We ran PBEsol on ordered Ge2.5Si1.5C (R3m) and found that its cell volume per atom is 17 A^3/atom.

When TaWCN (Cm) (+4.5% uniaxial strain along [010]) is calculated with PBEsol, the lattice parameter a is 7.535 Å, the b lattice parameter is 3.052 Å, the c is 4.990 Å, the density ρ is 15.04 g/cm^3, the ⟨d_NN⟩ is 2.181 Å and the shortest W–neighbor distance in the first coordination shell is 2.197 Å.

We ran PBE on a two-dimensional structure of GeBiSbTe4 (under an in-plane biaxial strain of +2%) (remark: doubtful) and found that its electron affinity (EA) is 4.5 eV.

When HfSSe (P3m1) is calculated with LDA, the formation energy per atom is -1.6 eV atom⁻¹.

We ran PBE on ordered PbZr0.5Ti0.5O3 (Pmm2) and found that its calculated band gap is 2.3 eV.

When YAl3 (Pm-3m) (in the unit cell of YPt3) is calculated with AM05, the density of states N(E) averaged over approximately E_F ± 0.2 eV is 0.253 states/eV per atom and the average v_F is 9.202 10⁵ m/s.

When FePd (R-3m) (ferromagnetic (0001) planes stacked antiferromagnetically) is calculated with PBEsol, the density ρ is 10.21 g/cm^3 and the ⟨d_NN⟩ is 2.629 Å.

We ran PBE on InScO3 (C2/m) and found that its average distance from the Sc site to its 6 nearest neighbors is 2.163 Å.

We ran PBEsol on WGe (Pmma) and found that its cell volume per atom is 15 A^3/atom.

When MnNiSb2S6 (C2) is calculated with LDA, the magnetic moment is 0.2 Bohr magnetons per atom.

When InB3Sb4 (R3m) is calculated with LDA, the cell volume per atom is 21 A^3/atom.

When ordered InTe0.5Se0.25S0.25 (P3m1) is calculated with PBE+D3(BJ) (remark: doubtful: the gap is so narrow that the bands may be inverted), the hole effective mass m_h* harmonically averaged over directions is 0.091 m_0.

We ran HSEsol on ordered In0.5Ga0.5N (P3m1) and found that its calculated band gap is 1.4 eV. In the lab, In0.5Ga0.5N (alloy, wurtzite, P63mc) shows a band gap of 1.75 eV (film, 295 K, optical absorption).

We ran MACE-MPA-0 (machine-learned potential) on Fe2Co3Ni3 (P4mm) ((110)-plane biaxial strain: +1.5%) and found that its cell volume per atom is 11 A^3/atom.

We ran SevenNet-l3i5 (machine-learned potential) on NaTiO2 (R-3m) and found that its cell volume per atom is 13 A^3/atom.

We ran MACE-MPA-0 (machine-learned potential) on Ge8Si7C (Cm) (at 2 GPa) and found that its cell volume per atom is 20 A^3/atom.

When rutile MgF2 (P4_2/mnm) (at 5 GPa) is calculated with PBEsol+D3(BJ), the cell volume per atom is 10 A^3/atom. Experimentally, MgF2 (P42/mnm) at ambient pressure has a volume of 10.88 Å³/atom (diffraction).

When Ru3Co2Ni (P-3m1) is calculated with SevenNet-0 (machine-learned potential), the formation energy per atom is 0.2 eV atom⁻¹.

We ran LDA on GaBC (P-6m2) (in the unit cell of AlBC) and found that its density of states N(E) averaged over approximately E_F ± 0.2 eV is 0.183 states/eV per atom and its average v_F is 10.95 10⁵ m/s.

When AlBSb2 (R3m) ((0001)-plane biaxial strain: +1.5%) is calculated with r²SCAN, the lattice parameter a is 4.095 Å, the c is 20.18 Å, the density ρ is 4.782 g/cm^3, the ⟨d_NN⟩ is 2.411 Å, the shortest B–neighbor distance in the first coordination shell is 2.296 Å and the distance from boron to the furthest atom in its first coordination sphere is 2.467 Å.

When HfWN2 (P-6) ((0001)-plane biaxial strain: -2.25%) is calculated with PET-OMat-S (machine-learned potential), the E(ε) − E(0) is 22.68 meV atom⁻¹ and the average in-plane stress (σ_xx + σ_yy)/2 (tensile > 0) is -14.12 GPa.

When CsCl-type LiCl is calculated with PBE, the formation energy per atom is -1.6 eV atom⁻¹. Experiment gives LiCl (Fm-3m) a formation enthalpy of -408.27 kJ/mol (powder, 298.15 K, solution calorimetry).

When AsAlO3 (R3m) (at 3 GPa) is calculated with GW (G0W0 from PBE), the calculated smallest valence-to-conduction band gap at the same k-point is 6.296 eV.

We ran HSE06@PBE on ordered SnGe1.5Si0.5N4 (Cm) (ε_[001] = -1.2%, uniaxial) and found that its calculated band gap is 2.4 eV.

When Se (Pmma) ((001)-plane biaxial strain: -3%) is calculated with PBE+D3(BJ), the density of states N(E) averaged over approximately E_F ± 0.2 eV is 0.433 states/eV per atom, the average v_F is 10.91 10⁵ m/s and the average in-plane stress (σ_xx + σ_yy)/2 (tensile > 0) is -3.144 GPa.

We ran HSE06@PBE on SrLa2SnO6 (P2_1/c) (at 1.5 GPa) and found that its calculated smallest valence-to-conduction band gap at the same k-point is 3.508 eV.

We ran PBE+D4 on beta-SiC (+1.2% shear deformation between [001] and [110]) and found that its hole effective mass m_h* harmonically averaged over directions is 0.528 m_0, its E(ε) − E(0) is 1.177 meV atom⁻¹ and its shearing stress is 3.050 GPa. Measurements on unstrained SiC (3C, F-43m) find a hole mass of 0.45 m_e.

We ran PBE on MnFe3B4 (Pm) ((001)-plane biaxial strain: -2%) and found that its density of states N(E) averaged over approximately E_F ± 0.2 eV is 0.606 states/eV per atom, its spin polarization ratio near the Fermi energy is -68.45 % and its max. atomic spin moment m_s is 1.659 μB.

We ran PBEsol on Cr3Si-type Mo3Pt (ε_[111] = -0.8%, uniaxial) and found that its density of states N(E) averaged over approximately E_F ± 0.2 eV is 1.006 states/eV per atom, its E(ε) − E(0) is 0.429 meV atom⁻¹ and its axial stress under uniaxial loading (tensile positive) is -1.187 GPa.

When RuGa (Pm-3m) (on the lattice of CoGa) is calculated with r²SCAN, the calculated band gap is 0.0 eV.

We ran PBEsol on BaMnO3 (P6_3cm) (ε_[0001] = +0.5%, uniaxial) and found that its magnetic moment is 0.6 Bohr magnetons per atom.

We ran PBE+D3(BJ) on CaMgAsI (Pmm2) ((001)-plane biaxial strain: +3%) and found that its cell volume per atom is 36 A^3/atom.